DFT results

At the r2SCAN+rVV10 level, ordered CsHg0.5Cd0.5Cl3 (space group No. 225) shows a hole mass in the heaviest direction of 0.67 mₑ, a holes' distance to the next band at their edge of 0.00 eV, an electrons' least distance to the next band, among the states near their edge of 4.89 eV, a holes' least distance to the next band, among the states near their edge of 0.00 eV, a greatest mass of either carrier in any direction of 0.67 mₑ and a greater of the two carriers' density-of-states masses of 4.20 mₑ.
According to r2SCAN+D3, RhBaN (space group No. 123) has a magnetic moment of 0.00 μB per atom.
According to r2SCAN meta-GGA, LiGeBO4 (space group I-4) has a magnetic moment of 0.00 μB per atom.
According to DFT (PBEsol), ReNb3 (space group No. 225) has a magnetic moment of 0.00 μB per atom.
According to r2SCAN+rVV10, AlNaSiO4 (space group No. 7) has a volume of 13.1 Å³ per atom. Measurements on AlNaSiO4 (P32) find a volume of 13.44 Å³/atom (300 K, diffraction).
According to r2SCAN+rVV10, HgCs4P2 (space group No. 166) has a computed band gap of 1.01 eV.
At the r2SCAN+rVV10, averaged at 300 K level, vanadia (V2O5) (space group No. 129) shows a mean hole mass of 2.17 mₑ.
According to HSE06 hybrid DFT, ZnSb2O3Cl2 (space group No. 155) has a computed band gap of 4.55 eV.